Crystal & Space group & System & Theory & Remark & Result & measured \\
\hline
η-AuSn$_{4}$ & Ccce & +1.6% uniaxial strain along [001] & r2SCAN & - & density of states within about 0.2 eV of the Fermi energy 0.410 states/eV per atom; elastic strain energy 1.636 meV atom⁻¹; longitudinal stress in uniaxial tension (+) or compression (−) 1.170 GPa & - \\
Mo3N2 & R-3c & - & PET-OMat-S (machine-learned potential) & - & C$_{44}$ 139.7 GPa; Voigt-Reuss-Hill Poisson ratio ν$_{VRH}$ 0.315; longitudinal wave speed c$_{L}$ in a polycrystal 7.215 km/s; transverse wave speed c$_{T}$ in a polycrystalline solid 3.752 km/s; θ$_{D}$ from elastic constants 555.0 K & - \\
SrCaSn$_{3}$O$_{8}$ & Cm & - & LDA & - & E$_{f}$ -2.49 eV atom⁻¹ & - \\
Ta$_{2}$MoIr & P4/mmm & - & PBEsol & - & C$_{13}$ 190.8 GPa; C$_{33}$ 437.6 GPa; C$_{44}$ 96.61 GPa; Voigt-Reuss-Hill Poisson ratio ν$_{VRH}$ 0.344; longitudinal wave speed c$_{L}$ in a polycrystal 4.850 km/s; transverse wave speed c$_{T}$ in a polycrystalline solid 2.362 km/s & - \\
Al3P2As & Imm2 & - & PBEsol & - & ε$_{s}$ 10.9 & - \\
2H-WSe2 & P63/mmc & +1.2% shear strain between [11-20] and [1-100] & HISS & - & calculated E$_{gap}$ 1.60 eV & unstrained WSe2 (2H, P63/mmc): band gap 1.2 eV (bulk, indirect) \\
TaAu & P4/nmm & +2.4% uniaxial strain along [100] & PBEsol & - & density of states within about 0.2 eV of the Fermi energy 0.735 states/eV per atom; mean Fermi velocity ⟨v$_{F}$⟩ 5.262 10⁵ m/s; elastic strain energy 5.547 meV atom⁻¹; longitudinal stress in uniaxial tension (+) or compression (−) 3.588 GPa & - \\
Ba$_{2}$AsCl & R-3m & - & rSCAN & - & electron effective mass m* 0.47 m0 & - \\
delafossite CuAlO$_{2}$ & R-3m & -2% uniaxial strain along [0001] & CAM-B3LYP & - & calculated direct gap E$_{g}$,dir 7.192 eV & - \\
InAlTe$_{3}$ & Cmc2$_{1}$ & - & HSE06+D3(BJ) & - & calculated direct gap E$_{g}$,dir 1.242 eV; orientationally averaged effective hole mass (harmonic average) 0.392 m0; arithmetic mean of the Voigt and Reuss shear moduli 11.97 GPa; aggregate Young's modulus Y (VRH) 32.24 GPa; Voigt-Reuss-Hill Poisson ratio ν$_{VRH}$ 0.346 & - \\
Sr$_{2}$MnO$_{4}$ & I4/mmm & +2.4% biaxial strain in the (100) plane & PBEsol & not the ground state & lowest ω$_{opt}$(Γ) (< 0 if imaginary) -128.2 1/cm & - \\
KLiPdCl6 & P312 & - & AM05 & - & calculated E$_{gap}$ 1.50 eV & - \\
3R-GaSe & - & - & r²SCAN+D3(BJ) & - & calculated direct gap E$_{g}$,dir 1.431 eV & band gap 2.1 eV (Photoluminescence) \\
AuIn$_{4}$AlSe$_{8}$ & P-42m & - & r2SCAN & - & atomic volume 28.2 Å³/atom & - \\
Ba5Se4Te & Immm & - & r2SCAN & - & atomic volume 38.2 Å³/atom & - \\
ordered Rb$_{3}$AuI$_{0.5}$Br$_{1.5}$ & C2 & - & PBEsol & doubtful & orientationally averaged effective hole mass (harmonic average) 2.262 m0 & - \\
V$_{5}$Pd & Cmmm & - & MACE-MPA-0 (machine-learned potential) & - & atomic volume 13.6 Å³/atom & - \\
CsBaBr3 & R-3c & - & r²SCAN+rVV10 & - & orientationally averaged effective hole mass (harmonic average) 1.319 m0 & - \\
CsScSTe & R3m & - & PBEsol & without LO-TO splitting & highest Γ-point phonon frequency 279 1/cm & - \\
CsCoS$_{2}$ & Immm & -2.4% uniaxial strain along [001] & r2SCAN & - & unit-cell parameter a 5.401 Å; lattice constant b 7.237 Å; c-axis lattice parameter 11.85 Å; calculated density 3.669 g/cm3; avg. NN distance r$_{NN}$ 2.529 Å; min. Cs–1NN distance 3.462 Å & - \\
AgLiHgSiSe$_{4}$ & I-4 & - & SevenNet-l3i5 (machine-learned potential) & - & lowest ω$_{opt}$(Γ) (< 0 if imaginary) 28.98 1/cm & - \\
ordered Sn$_{0.375}$Si$_{0.625}$ & I-42m & - & r2SCAN & - & electron effective mass m* 0.26 m0 & - \\
CoTe & P6$_{3}$/mmc & - & optB86b-vdW & - & atomic volume 17.3 Å³/atom & - \\
ordered AlP$_{0.5}$As$_{0.5}$ & P-4m2 & -1.2% uniaxial strain along [001] & PET-MAD-S 1.6 (machine-learned potential) & - & atomic volume 21.6 Å³/atom & - \\
PbSi$_{3}$ & Fmm2 & - & r2SCAN & without LO-TO splitting & highest Γ-point phonon frequency 469 1/cm & - \\
Sc2SbSe & R3m & - & PBEsol & - & E$_{f}$ -1.23 eV atom⁻¹ & - \\
Zn3Al2Te6 & R3 & - & r²SCAN+D4 & - & average ε$_{∞}$ 7.285; direction-averaged n(0) 2.699; signed birefringence (n$_{ε}$ − n$_{ω}$) 0.040 & - \\
CeSnO$_{4}$ & P4/mmm & -4.5% biaxial strain in the (001) plane & SevenNet-l3i5 (machine-learned potential) & without LO-TO splitting & highest Γ-point phonon frequency 600 1/cm & - \\
hcp Ni & P6$_{3}$/mmc & - & LDA & - & density of states within about 0.2 eV of the Fermi energy 1.922 states/eV per atom; spin polarization near the Fermi level -82.23 %; largest local magnetic moment (spin contribution) 0.584 μB & Ni (Fm-3m): ordered moment 0.62 μB (for Ni, neutron scattering) \\
Rb$_{2}$CaZnF$_{6}$ & Fm-3m & - & HSE06 & - & calculated direct gap E$_{g}$,dir 8.374 eV & - \\
ordered Hf$_{0.5}$Zr$_{0.5}$GeO$_{4}$ & Cm & - & PBEsol & - & ε$_{s}$ 12.7 & - \\
B2NP & P-4m2 & -1% uniaxial strain along [001] & GFN1-xTB (tight binding) & - & atomic volume 8.8 Å³/atom & - \\